Computed values

Formula & Space group & System & Functional & Remark & Result & lab value \\
\hline
Ga4TeSe3 & P3m1 & -1.2% uniaxial strain along [11-20] & PBE+D3(BJ) & - & average electron effective mass 0.10 m_0 & - \\
Ru$_{11}$Nb & R32 & - & PET-MAD-S 1.6 (machine-learned potential) & - & G$_{VRH}$ 126.0 GPa; Hill Young's modulus E$_H$ 323.3 GPa; second-order elastic constant C$_{11}$ 415.7 GPa; second-order elastic constant C$_{12}$ 176.1 GPa; second-order elastic constant C$_{13}$ 139.3 GPa; second-order elastic constant C$_{33}$ 496.3 GPa & - \\
ordered Ge$_{0.7}$Si$_{0.3}$ & R3m & - & SevenNet-l3i5 (machine-learned potential) & - & mean atomic volume 22.6 A^3/atom & - \\
InGa2AlS6 & R3 & - & PBEsol+D3(BJ) & - & direction-averaged hole mass m$_h$ (harmonic mean) 0.602 m_0 & - \\
InGa3N4 & Pm & - & GGA-PBE & - & mean atomic volume 12.8 A^3/atom & - \\
10H-ZnS & P63mc & -2% uniaxial strain along [1-100] & PET-MAD-S 1.6 (machine-learned potential) & - & mean atomic volume 19.4 A^3/atom & unstrained ZnS (10-layer polytype, P63mc): volume 19.76 Å³/atom (diffraction) \\
MgNa$_4$Te$_2$Cl$_2$ & I4/mmm & - & r²SCAN & - & one-third of the trace of the high-frequency dielectric tensor 4.027 & - \\
PbMg & P4/mmm & biaxially strained by +3.6% in the (001) plane & SevenNet-0 (machine-learned potential) & doubtful: it relaxed to a cell whose proportions differ from the given one's by over 8% & energy relative to the unstrained structure 2.609 meV atom⁻¹; average of the two in-plane principal stresses (tension taken as positive) 0.261 GPa & - \\
orthorhombic FeSe & Cmme & - & rVV10 & - & mean atomic volume 19.4 A^3/atom & FeSe (P4/nmm): volume 19.68 Å³/atom (293 K, diffraction) \\
CsKAgInCl6 & P4/nmm & - & WC & doubtful & direction-averaged hole mass m$_h$ (harmonic mean) 0.651 m_0 & - \\
Al$_5$GaP$_2$Sb$_4$ & Cm & uniaxial strain ε = +4.5% along [010] & GGA-PBEsol & - & computed bandgap energy 0.26 eV & - \\
Mo$_3$TaSe$_5$Te$_3$ & Pm & - & LDA & - & enthalpy of formation -0.51 eV/atom & - \\